Computed values

SnGeSe₂ (R3̄m, rhombohedral), +1% uniaxial strain along [11-20] by mBEEF → energy relative to the unstrained structure 0.358 meV/atom, tension-positive uniaxial stress 0.529 GPa
TiRe₂S₄Se₂ (P3m1, trigonal) by r2SCAN+D3(BJ) → density of states N(E) averaged over approximately E_F ± 0.2 eV 0.540 states/eV per atom
Ti₂Ni₂In (P4/mbm, tetragonal) by LAK → reflectivity R(λ = 589 nm) 57.71 %, real refractive index (589 nm) 3.318, extinction coefficient k at 589 nm 3.569, real refractive index (193 nm) 1.397, extinction coefficient k at 193 nm 2.098
monoclinic benzene (C₆H₆), +3% biaxial strain in the (001) plane by HSE06+D3 (remark: doubtful) → harmonic mean of the directional hole effective masses 2.691 mₑ
CsCl-type uranium monobismuthide by rVV10 → net magnetization 1.5 μB/atom
AlTe (Fm-3m) by DFT-HSE06 → calculated band gap E_g 0.0 eV
CaMgGa₄ (P6/mmm, hexagonal) by DFT (LDA) → density of states N(E) averaged over approximately E_F ± 0.2 eV 0.405 states/eV per atom
CH₆BF₄N₃ (R3m, rhombohedral) by HSE06+D3 (remark: doubtful: the pseudopotential, basis or grid may have caused an error) → atomic volume 9 A^3/atom; vs observed: volume 9.73 Å³/atom (diffraction)